According to WC, KCuCl2 [R-3m] (+2% biaxial strain in the (0001) plane) has an atomic volume of 35.7 A^3/atom.
According to OFR2, MgAu4Sn [F-43m] has an atomic volume of 19.5 A^3/atom.
According to r2SCAN, LaLu3Ag4O4 [I4mm] has an atomic volume of 18.3 A^3/atom.
According to PBEsol, ordered Ba0.2Sr0.4Ca0.4Te [C2/m] has an atomic volume of 35.2 A^3/atom.
At the HISS level, YbNi4Cd [F-43m] (-3% equibiaxial strain in (111)) shows an atomic volume of 13.6 A^3/atom.
According to r²SCAN+D3(BJ), BiPTe2IBr [Pm] has an atomic volume of 33.4 A^3/atom.
At the BEEF-vdW level, MgHfRuAu [F-43m] shows an atomic volume of 17.5 A^3/atom.
According to HSE06, MgZn3S2Se2 [R3m] has an atomic volume of 22.2 A^3/atom.
At the MACE-MPA-0 (machine-learned potential) level, CuAl [P6/mmm] shows an atomic volume of 15.6 A^3/atom. Experimentally, CuAl (C2/m) has a volume of 14.03 Å³/atom (diffraction).
At the TM level, Fr2CuAgTiS4 [C222] shows an atomic volume of 26.3 A^3/atom.
At the PBEsol level, AuIn5 [P4/mmm] shows an atomic volume of 23.7 A^3/atom.
According to r2SCAN, BeCN2 [I-4m2] has an atomic volume of 9.4 A^3/atom.
According to PBEsol, In4Al4NAs7 [R3m] (1 GPa) has an atomic volume of 23.3 A^3/atom.
According to rev-vdW-DF2, MgGa5 [R32] has an atomic volume of 18.8 A^3/atom.
At the HISS level, KLiO [F-43m] shows an atomic volume of 15.9 A^3/atom.
At the HSE06 level, Fe3GaAl2 [P4/mmm] (-3.6% equibiaxial strain in (001)) (remark: doubtful: the cell isn't fully relaxed) shows an atomic volume of 12.2 A^3/atom.
At the MS0 level, ordered Cs0.5Rb0.5AlS2 [C2] (uniaxial strain ε = -3% along [010]) shows an atomic volume of 30.3 A^3/atom.
At the HSE06 level, K2CdCl2Br2 [I4/mmm] shows an atomic volume of 32.4 A^3/atom.
According to PBEsol, ZnIn2S2Se2 [P1] (at 4 GPa) has an atomic volume of 22.8 A^3/atom.
At the PBEsol level, HfZr2Pt3Sn3 [Amm2] shows an atomic volume of 19.4 A^3/atom.
According to PBEsol+D3, wurtzite AlSb [P63mc] has an atomic volume of 28.7 A^3/atom. Experimentally, AlSb (F-43m) has a volume of 28.86 Å³/atom (diffraction).
At the MACE-MPA-0 (machine-learned potential) level, Ti2V3 [Fmmm] shows an atomic volume of 14.8 A^3/atom.
According to SCAN+rVV10, Sr2SH2 [P-3m1] has an atomic volume of 20.9 A^3/atom.
At the SG4 level, anti-Ruddlesden-Popper Ca4Sb2O [I4/mmm] shows an atomic volume of 25.0 A^3/atom. In experiments on Ca4Sb2O (I4/mmm), the volume is 25.53 Å³/atom (diffraction).